First-principles data

Bi$_2$MnBa$_2$ in Ibam by r2SCAN+rVV10 → volume per atom 37.8 Å³/atom
SnHgCs$_2$ in Cmcm, non-spin-polarized by r²SCAN → volume per atom 46.7 Å³/atom
ReK$_2$N$_3$ in Cmc2$_1$ by PBE → volume per atom 21.1 Å³/atom
Al$_3$TlTe$_5$ in P2$_1$ by r2SCAN+rVV10 → volume per atom 33.3 Å³/atom
FeCrP$_2$ in P2$_1$/m, non-spin-polarized by r²SCAN → volume per atom 11.6 Å³/atom
PtK$_2$As$_2$ in Pnma by r²SCAN → volume per atom 31.9 Å³/atom
SbOF in Aem2 by r²SCAN → volume per atom 18.0 Å³/atom [lab value: SbOF (Pnma): volume = 16.62 Å³/atom (diffraction)]
BaCaIrH5 in P4/nmm by r²SCAN → volume per atom 14.1 Å³/atom
La$_2$CBr$_2$ in R$\bar{3}$m by r²SCAN → volume per atom 29.3 Å³/atom
NaGeB$_3$ in Cm by r²SCAN → volume per atom 12.4 Å³/atom
Au$_2$PtRb$_2$ in Immm by r²SCAN → volume per atom 27.7 Å³/atom
Pt$_2$Ta in Cmcm by PBE → volume per atom 16.4 Å³/atom [lab value: volume = 15.90 Å³/atom (diffraction)]
CdTl$_2$GeSe$_4$ in I$\bar{4}$2m by r2SCAN+rVV10 → volume per atom 26.9 Å³/atom
VOBr in R$\bar{3}$m by r2SCAN+U → volume per atom 16.7 Å³/atom [lab value: VOBr (Pmmn): volume = 17.92 Å³/atom (diffraction)]
Ni$_2$FeTi in P6$_3$/mmc by r²SCAN → volume per atom 11.8 Å³/atom
AgFrAt$_2$ in I$\bar{4}$m2 by r2SCAN+rVV10 → volume per atom 44.4 Å³/atom
Zr5TiO2 in Pmmm by r²SCAN → volume per atom 17.1 Å³/atom
CsIO4 in Pnma by r²SCAN → volume per atom 21.2 Å³/atom [lab value: volume = 21.20 Å³/atom (diffraction)]
CrNiCdO$_4$ in Imma by r²SCAN → volume per atom 11.2 Å³/atom
BaAg2SiSe4 in I222 by r2SCAN+rVV10 → volume per atom 25.8 Å³/atom
HfPbF$_7$ in Pm by PBE → volume per atom 17.2 Å³/atom
V$_3$TeBr$_7$ in P3m1 by r2SCAN+rVV10 → volume per atom 26.2 Å³/atom
CaTiF5 in C2/c by r2SCAN+U → volume per atom 14.9 Å³/atom [lab value: volume = 14.94 Å³/atom (293 K, diffraction)]
calcite-type VBO3 in R-3c by r2SCAN+rVV10 → volume per atom 8.9 Å³/atom [lab value: volume = 8.64 Å³/atom (diffraction)]
SmOCl in R-3m by r2SCAN+rVV10 → volume per atom 20.4 Å³/atom [lab value: SmOCl (P4/nmm): volume = 17.76 Å³/atom (diffraction)]
Zr$_2$ON$_2$ in Ibca by r2SCANh → volume per atom 13.0 Å³/atom
MnHfB$_2$O$_6$ in C2 by r2SCAN+U → volume per atom 10.3 Å³/atom
(H$_3$O)K$_2$(HSO$_4$)(SO$_4$)·H$_2$O in P1 by r²SCAN → volume per atom 14.1 Å³/atom
WLiN$_2$Cl$_4$ in I$\bar{4}$ by r2SCAN+U+rVV10 → volume per atom 20.8 Å³/atom
Cu$_3$Si$_2$Te$_2$O$_{13}$ in P2/m by r2SCAN+D4 → volume per atom 16.5 Å³/atom
Li2SnTe2 in P-3m1 by r2SCAN+rVV10 → volume per atom 26.8 Å³/atom
ScKSiO$_4$ in I$\bar{4}$ by r²SCAN → volume per atom 17.5 Å³/atom